Relaxed structures from a DFT study of Cr on Ga's site in Ga2O3 (C2/m); octahedral Ga site

They can include metastable forms, forms that only their symmetry keeps from distorting, and reference structures, such as a clean host or a free molecule. Many lattices were held, and may come from another functional.

A supercell with the defect (1 Cr, 35 Ga and 54 O atoms, charge +1, net moment 2 μB), relaxed in r2SCAN:
90
Lattice="0 9.1397 0 7.5287 4.5699 -5.651 -10.8849 0 -5.6579" pbc="T T T"
O -3.642 6.089 -9.938
O -3.648 9.14 -9.931
O -3.643 12.19 -9.938
Ga -2.655 4.569 -9.631
Ga -2.657 7.617 -9.642
Ga -2.655 10.663 -9.642
O -5.918 4.571 -9.111
O 0.259 6.011 -9.115
O -5.917 7.619 -9.103
O 0.209 9.139 -9.101
O -5.917 10.663 -9.103
O 0.248 12.254 -9.109
O -2.175 4.573 -7.859
O -2.167 7.608 -7.866
O -2.17 10.67 -7.866
Ga -5.449 4.573 -7.337
Ga 0.687 6.08 -7.284
Ga -5.444 7.624 -7.33
Ga 0.679 9.137 -7.318
Ga -5.438 10.663 -7.331
Ga 0.686 12.19 -7.295
O 1.673 7.608 -7.055
O -4.456 3.05 -7.028
O 1.692 4.566 -7.037
O -4.46 6.099 -7.029
O -4.445 9.141 -7.016
O 1.675 10.664 -7.048
Ga -8.678 1.532 -6.716
Ga -2.543 3.049 -6.699
Ga -8.673 4.573 -6.715
Ga 3.603 4.567 -6.69
Ga -2.547 6.093 -6.696
Ga -8.68 7.61 -6.715
Ga 3.592 7.613 -6.701
Ga -2.525 9.14 -6.712
Ga 3.592 10.66 -6.7
O -6.771 1.499 -5.985
O -0.656 3.046 -6.003
O -6.785 4.574 -6.017
O 5.489 4.57 -6.013
O -0.658 6.091 -6.001
O 5.487 7.613 -6.013
O -6.773 7.659 -5.979
O -0.651 9.138 -6.004
O 5.487 10.664 -6.012
O -8.83 3.031 -5.292
O -2.718 4.569 -5.294
O -8.83 6.11 -5.296
O 3.429 6.095 -5.304
O -2.716 7.623 -5.298
O -8.785 9.143 -5.267
O 3.425 9.138 -5.3
O -2.715 10.655 -5.3
O 3.429 12.183 -5.303
Ga -6.954 3.069 -4.63
Ga -0.823 4.569 -4.589
Ga -6.957 6.088 -4.613
Ga 5.324 6.095 -4.611
Ga -0.814 7.619 -4.596
Ga 5.32 9.14 -4.613
Cr -6.93 9.152 -4.612
Ga -0.812 10.661 -4.598
Ga 5.324 12.186 -4.611
O -5.06 3.038 -4.275
O 1.098 4.571 -4.271
O -5.059 6.092 -4.277
O 1.1 7.616 -4.272
O -5.097 9.134 -4.315
O 1.1 10.663 -4.27
Ga -4.036 1.536 -3.997
Ga 2.098 3.047 -3.985
Ga -4.056 4.566 -3.986
Ga 2.099 6.093 -3.985
Ga -4.038 7.595 -3.992
Ga 2.097 9.14 -3.98
O -1.177 3.043 -3.439
O -1.177 6.097 -3.439
O -1.175 9.141 -3.442
O -3.599 1.509 -2.223
O 2.583 3.046 -2.205
O -3.589 4.566 -2.21
O 2.586 6.098 -2.205
O -3.595 7.623 -2.219
O 2.57 9.14 -2.194
Ga -0.696 3.047 -1.663
Ga -0.698 6.095 -1.663
Ga -0.7 9.141 -1.667
O 0.303 1.522 -1.368
O 0.305 4.571 -1.373
O 0.302 7.62 -1.369

A supercell with the defect (1 Cr, 63 Ga and 96 O atoms, charge +1, net moment 2 μB), relaxed in r2SCAN:
160
Lattice="0 -12.1863 0 10.8849 0 5.6579 -2.7817 -6.0931 11.3065" pbc="T T T"
O -0.285 -10.668 1.367
O -0.292 -7.617 1.373
O -0.292 -4.569 1.373
O -0.285 -1.518 1.367
Ga 0.701 -12.186 1.681
Ga 0.698 -9.138 1.671
Ga 0.702 -6.093 1.67
Ga 0.699 -3.047 1.671
O 3.613 -10.74 2.195
O 3.568 -7.626 2.21
O 3.567 -4.561 2.211
O 3.61 -1.45 2.196
O 1.188 -12.185 3.449
O 1.19 -9.147 3.443
O 1.177 -6.093 3.447
O 1.189 -3.038 3.444
Ga 4.046 -10.672 4.017
Ga 4.038 -7.615 3.99
Ga 4.039 -4.571 3.991
Ga 4.045 -1.516 4.014
O 5.052 -12.187 4.264
O 5.034 -9.146 4.255
O 5.037 -6.094 4.275
O 5.034 -3.041 4.256
Ga 0.809 -13.709 4.613
Ga 6.96 -12.187 4.621
Ga 0.809 -10.663 4.613
Ga 6.951 -9.14 4.608
Ga 0.818 -7.618 4.607
Ga 6.952 -6.093 4.607
Ga 0.818 -4.568 4.607
Ga 6.951 -3.047 4.609
O 2.704 -13.706 5.3
O 8.845 -12.186 5.295
O 2.704 -10.666 5.301
O 8.842 -9.146 5.294
O 2.707 -7.618 5.304
O 8.845 -6.093 5.298
O 2.707 -4.569 5.304
O 8.843 -3.041 5.294
O 0.646 -12.186 6.01
O 6.783 -10.662 6.006
O 0.651 -9.141 6.01
O 6.783 -7.619 6.008
O 0.651 -6.093 6.013
O 6.784 -4.568 6.008
O 0.651 -3.045 6.01
O 6.783 -1.524 6.006
Ga 2.535 -12.187 6.71
Ga 8.68 -10.663 6.702
Ga 2.539 -9.138 6.707
Ga 8.677 -7.616 6.701
Ga 2.539 -6.094 6.701
Ga 8.677 -4.571 6.702
Ga 2.539 -3.05 6.706
Ga 8.68 -1.524 6.702
O -1.686 -13.713 7.036
O 4.452 -12.186 7.023
O -1.686 -10.659 7.036
O 4.451 -9.14 7.028
O -1.679 -7.615 7.043
O 4.449 -6.093 7.042
O -1.679 -4.571 7.043
O 4.451 -3.046 7.029
Ga -0.683 -15.232 7.323
Ga 5.448 -13.709 7.324
Ga -0.694 -12.186 7.319
Ga 5.448 -10.663 7.324
Ga -0.683 -9.14 7.323
Ga 5.449 -7.617 7.321
Ga -0.68 -6.093 7.328
Ga 5.449 -4.57 7.321
O 2.183 -13.712 7.863
O 8.323 -12.186 7.859
O 2.183 -10.662 7.863
O 8.327 -9.141 7.861
O 2.178 -7.614 7.87
O 8.323 -6.094 7.864
O 2.177 -4.573 7.87
O 8.327 -3.046 7.861
O -0.203 -15.235 9.105
O 5.916 -13.708 9.102
O -0.213 -12.185 9.096
O 5.916 -10.663 9.102
O -0.202 -9.136 9.105
O 5.914 -7.619 9.101
O -0.216 -6.093 9.118
O 5.914 -4.567 9.101
Ga 2.656 -13.708 9.638
Ga 8.784 -12.186 9.641
Ga 2.655 -10.664 9.639
Ga 8.789 -9.139 9.642
Ga 2.663 -7.613 9.639
Ga 8.801 -6.093 9.64
Ga 2.664 -4.572 9.638
Ga 8.79 -3.047 9.642
O 3.645 -15.234 9.943
O 9.787 -13.708 9.927
O 3.649 -12.186 9.933
O 9.787 -10.664 9.927
O 3.644 -9.137 9.943
O 9.793 -7.62 9.932
O 9.793 -4.566 9.933
O 3.652 -6.093 9.961
Ga -0.58 -16.746 10.253
Ga 5.565 -15.229 10.259
Ga -0.573 -13.703 10.253
Ga 5.562 -12.186 10.264
Ga -0.573 -10.667 10.254
Ga 5.564 -9.142 10.26
Ga -0.581 -7.625 10.253
Ga 5.577 -6.093 10.254
O 1.33 -16.788 10.984
O 7.452 -15.238 10.955
O 1.315 -13.714 10.951
O 7.451 -12.186 10.956
O 1.315 -10.657 10.952
O 7.452 -9.134 10.955
O 1.33 -7.58 10.985
O 7.46 -6.093 10.952
O -0.73 -15.254 11.674
O 5.391 -13.714 11.668
O -0.74 -12.186 11.664
O 5.391 -10.659 11.668
O -0.73 -9.117 11.673
O 5.39 -7.606 11.666
O -0.683 -6.092 11.698
O 5.391 -4.58 11.666
Ga 1.149 -15.215 12.34
Ga 1.148 -9.156 12.344
Ga 7.285 -13.711 12.362
Ga 1.142 -12.186 12.36
Ga 7.285 -10.662 12.362
Ga 7.297 -7.615 12.356
Cr 1.175 -6.091 12.351
Ga 7.297 -4.571 12.356
O 3.047 -15.238 12.691
O 3.051 -12.187 12.686
O 3.048 -9.137 12.69
O 3.007 -6.095 12.651
Ga 4.07 -16.74 12.969
Ga 4.053 -13.707 12.976
Ga 4.053 -10.667 12.976
Ga 4.07 -7.636 12.97
O 6.928 -15.239 13.519
O 6.932 -12.186 13.521
O 6.928 -9.134 13.519
O 6.932 -6.093 13.516
O 4.508 -16.769 14.743
O 4.509 -7.605 14.743
O 4.52 -13.713 14.752
O 4.52 -10.66 14.752
Ga 7.402 -15.234 15.296
Ga 7.405 -12.186 15.298
Ga 7.402 -9.138 15.296
Ga 7.4 -6.093 15.292
O 8.402 -16.76 15.595
O 8.403 -13.713 15.588
O 8.403 -10.659 15.588
O 8.402 -7.612 15.595

A supercell with the defect (1 Cr, 35 Ga and 54 O atoms, charge +1, net moment 2 μB), relaxed in HSE06:
90
Lattice="0 9.1259 0 7.529 4.563 -5.6313 -10.8985 0 -5.6559" pbc="T T T"
O -3.65 6.079 -9.925
O -3.655 9.126 -9.92
O -3.65 12.172 -9.925
Ga -2.671 4.562 -9.614
Ga -2.674 7.605 -9.627
Ga -2.673 10.647 -9.627
O -5.909 4.564 -9.093
O 0.266 5.991 -9.094
O -5.909 7.607 -9.084
O 0.217 9.125 -9.076
O -5.909 10.647 -9.084
O 0.259 12.245 -9.088
O -2.197 7.597 -7.854
O -2.199 10.654 -7.855
O -2.207 4.566 -7.845
Ga -5.452 4.566 -7.322
Ga 0.687 6.069 -7.266
Ga -5.444 7.614 -7.316
Ga 0.68 9.123 -7.297
Ga -5.439 10.645 -7.317
Ga 0.687 12.174 -7.275
O -4.47 3.044 -7.012
O 1.682 4.56 -7.009
O -4.473 6.089 -7.012
O 1.663 7.595 -7.035
O -4.455 9.128 -7.006
O 1.665 10.649 -7.029
Ga -8.694 1.531 -6.714
Ga -2.553 3.044 -6.688
Ga -8.686 4.566 -6.715
Ga 3.598 4.56 -6.676
Ga -2.557 6.084 -6.686
Ga -8.694 7.598 -6.713
Ga 3.587 7.601 -6.686
Ga -2.535 9.126 -6.702
Ga 3.586 10.645 -6.685
O -6.781 1.487 -5.983
O -0.665 3.041 -6
O -6.799 4.566 -6.02
O 5.486 4.563 -6.005
O -0.667 6.083 -5.999
O 5.484 7.602 -6.004
O -6.784 7.655 -5.978
O -0.66 9.125 -6.001
O 5.484 10.649 -6.003
O -8.837 3.024 -5.28
O -2.724 4.562 -5.273
O -8.837 6.103 -5.283
O 3.429 6.086 -5.281
O -2.725 7.611 -5.278
O 3.425 9.124 -5.276
O -2.723 10.639 -5.28
O 3.43 12.165 -5.279
O -8.786 9.129 -5.249
Ga -6.964 3.064 -4.624
Ga -0.827 4.563 -4.576
Ga -6.968 6.077 -4.607
Ga 5.326 6.085 -4.593
Ga -0.819 7.608 -4.583
Cr -6.937 9.137 -4.609
Ga 5.321 9.126 -4.595
Ga -0.817 10.646 -4.585
Ga 5.326 12.168 -4.593
O -5.07 3.036 -4.275
O 1.097 4.564 -4.262
O -5.069 6.083 -4.277
O 1.099 7.605 -4.266
O -5.115 9.122 -4.318
O 1.099 10.647 -4.264
Ga -4.056 1.535 -3.997
Ga 2.088 3.043 -3.98
Ga -4.072 4.56 -3.985
Ga 2.089 6.085 -3.98
Ga -4.059 7.584 -3.992
Ga 2.086 9.126 -3.974
O -1.16 3.039 -3.428
O -1.16 6.088 -3.428
O -1.158 9.127 -3.431
O -3.626 1.508 -2.228
O 2.565 3.04 -2.202
O -3.616 4.56 -2.213
O 2.567 6.09 -2.203
O -3.623 7.612 -2.225
O 2.548 9.127 -2.19
Ga -0.69 3.043 -1.656
Ga -0.691 6.085 -1.655
Ga -0.694 9.127 -1.66
O 0.3 1.519 -1.36
O 0.304 4.564 -1.366
O 0.3 7.609 -1.361

A supercell with the defect (1 Cr, 35 Ga and 54 O atoms, charge +1, net moment 2 μB), relaxed in PBEsol:
90
Lattice="0 9.148 0 7.5225 4.574 -5.6366 -10.8866 0 -5.6577" pbc="T T T"
O -3.647 6.094 -9.926
O -3.654 9.148 -9.918
O -3.647 12.202 -9.925
Ga -2.661 4.574 -9.62
Ga -2.667 7.623 -9.629
Ga -2.666 10.673 -9.628
O -5.932 4.576 -9.101
O 0.245 6.011 -9.101
O -5.929 7.626 -9.093
O 0.193 9.148 -9.086
O -5.928 10.673 -9.092
O 0.239 12.28 -9.098
O -2.165 7.614 -7.857
O -2.165 10.68 -7.857
O -2.174 4.576 -7.849
Ga -5.45 4.576 -7.331
Ga 0.682 6.087 -7.277
Ga -5.444 7.631 -7.323
Ga 0.676 9.147 -7.308
Ga -5.441 10.669 -7.323
Ga 0.683 12.206 -7.281
O -4.463 3.05 -7.021
O 1.686 4.573 -7.024
O -4.465 6.103 -7.022
O 1.665 7.616 -7.044
O -4.448 9.149 -7.009
O 1.666 10.677 -7.042
Ga -8.681 1.53 -6.714
Ga -2.549 3.051 -6.694
Ga -8.674 4.575 -6.716
Ga 3.598 4.572 -6.68
Ga -2.551 6.098 -6.692
Ga -8.682 7.618 -6.714
Ga 3.585 7.621 -6.692
Ga -2.528 9.148 -6.708
Ga 3.585 10.672 -6.691
O -6.772 1.488 -5.976
O -0.662 3.05 -5.993
O -6.788 4.575 -6.013
O 5.484 4.574 -5.999
O -0.662 6.096 -5.992
O 5.482 7.621 -5.999
O -6.773 7.668 -5.972
O -0.654 9.147 -5.995
O 5.482 10.674 -5.998
O -8.832 3.032 -5.292
O -2.724 4.574 -5.288
O -8.832 6.117 -5.293
O 3.423 6.102 -5.293
O -2.721 7.63 -5.294
O -8.784 9.15 -5.268
O 3.419 9.148 -5.29
O -2.72 10.665 -5.295
O 3.424 12.194 -5.293
Ga -6.959 3.065 -4.62
Ga -0.827 4.574 -4.578
Ga -6.96 6.09 -4.613
Ga 5.319 6.1 -4.596
Ga -0.818 7.626 -4.586
Ga 5.314 9.149 -4.598
Cr -6.929 9.153 -4.611
Ga -0.817 10.671 -4.587
Ga 5.319 12.197 -4.595
O -5.064 3.043 -4.272
O 1.095 4.574 -4.261
O -5.063 6.1 -4.272
O 1.097 7.622 -4.264
O -5.105 9.145 -4.317
O 1.097 10.673 -4.263
Ga -4.044 1.539 -3.993
Ga 2.091 3.049 -3.976
Ga -4.063 4.572 -3.983
Ga 2.092 6.098 -3.976
Ga -4.045 7.604 -3.992
Ga 2.088 9.147 -3.972
O -1.187 3.047 -3.433
O -1.187 6.103 -3.433
O -1.186 9.149 -3.437
O -3.594 1.512 -2.223
O 2.59 3.045 -2.2
O -3.586 4.572 -2.211
O 2.591 6.103 -2.2
O -3.593 7.632 -2.222
O 2.575 9.147 -2.19
Ga -0.694 3.05 -1.661
Ga -0.694 6.1 -1.661
Ga -0.698 9.149 -1.666
O 0.301 1.523 -1.368
O 0.305 4.575 -1.371
O 0.301 7.627 -1.368
